1. Si7C4Ge3 (#160), at 1.5 gigapascals: GFN1-xTB (tight binding) volume 16.0 Å³ per atom
2. NdGaO3 (#221): PBE calculated band gap 0.00 eV [experiment: NdGaO3 (Pnma): band gap 3.8 eV (single crystal)]
3. Ni2GeSi (#4): MACE-MPA-0 (machine-learned potential) (remark: without LO-TO splitting) highest zone-center phonon frequency 339 cm⁻¹
4. BaNi9Sb5 (P63/mmc): PBE volume 17.5 Å³ per atom
5. GeYInSe4 (#119): PBEsol formation energy -0.81 eV per atom
6. rutile VO2, +1.2% (001) biaxial strain: WC net magnetic moment 0.33 μB per atom
7. MgHgAs2O7 (#5): PBEsol density 5.723 g/cm³, mean distance to the nearest neighbour 1.786 Å, lattice constant a 10.93 Å, lattice constant b 8.464 Å, lattice constant c 6.837 Å, β of the conventional cell 116.7 °
8. InGaNSb (#160), +2.4% (10-10) biaxial strain: PBE lattice constant c 20.52 Å, density 5.779 g/cm³, mean distance to the nearest neighbour 2.214 Å, shortest distance from N to its first shell of neighbours 1.956 Å, longest distance from N to its first shell of neighbours 1.956 Å, strain normal to the (10-10) plane -2.449 %
9. Cd2Zn2Se2TeS (#143): PET-MAD-S 1.6+D3(BJ) (machine-learned potential) volume 25.7 Å³ per atom
10. β-BiNbO4: TPSS calculated band gap 2.73 eV [experiment: band gap 3.36 eV (powder, diffuse reflectance)]
11. HfTi3Si4 (#47): PBEsol density of states within about 0.2 eV of the Fermi level 0.560 states/eV per atom
12. Al3SbAs2 (P3m1), on the lattice of Ga3SbAs2: PBE calculated smallest direct gap 0.569 eV
13. KBiZr2O6 (C2/m), +1.5% biaxial strain in the (010) plane: PBE mean electron effective mass 1.26 electron masses
14. Mg2SnGeO6 (Cm): HSE06@PBE calculated band gap 2.02 eV
15. MgZr2O5 (#63), at 5 gigapascals: BLYP hole mass (harmonic mean over directions) 1.273 m_e
16. trigonal SbI3: PET-MAD-S 1.6+D3(BJ) (machine-learned potential) volume 40.8 Å³ per atom [experiment: volume 42.20 Å³/atom (diffraction)]